Computed values

According to r2SCAN+rVV10, ZnBeTe2 [Pmn21] has a cell volume per atom of 25.1 A^3/atom. According to r2SCAN+U, CaNiF<sub>6</sub> [R-3] has a cell volume per atom of 12.8 A^3/atom. At the r2SCAN+U level, GdMn<sub>3</sub>V<sub>4</sub>O<sub>12</sub> [R-3] shows a cell volume per atom of 10.3 A^3/atom. According to r2SCAN+rVV10, Cr<sub>2</sub>ZrO<sub>8</sub> [P-3m1] has a cell volume per atom of 13.7 A^3/atom. When NaBeAs (P63/mmc) is measured, the volume is 18.85 Å³/atom (diffraction). At the DFT-r2SCAN level, NaBeAs [P6<sub>3</sub>/mmc] shows a cell volume per atom of 18.7 A^3/atom. Experiment gives NH4In(HPO3)2 (P63mc) a volume of 10.60 Å³/atom (293 K, diffraction). At the r2SCAN+rVV10 level, NH<sub>4</sub>In(HPO<sub>3</sub>)<sub>2</sub> [P6<sub>3</sub>mc] shows a cell volume per atom of 10.5 A^3/atom. At the r2SCAN+U level, Cr(BF4)2 [C2/c] shows a cell volume per atom of 12.1 A^3/atom. At the DFT-r2SCAN level, LaNb4O6 [P4/mmm] shows a cell volume per atom of 12.7 A^3/atom.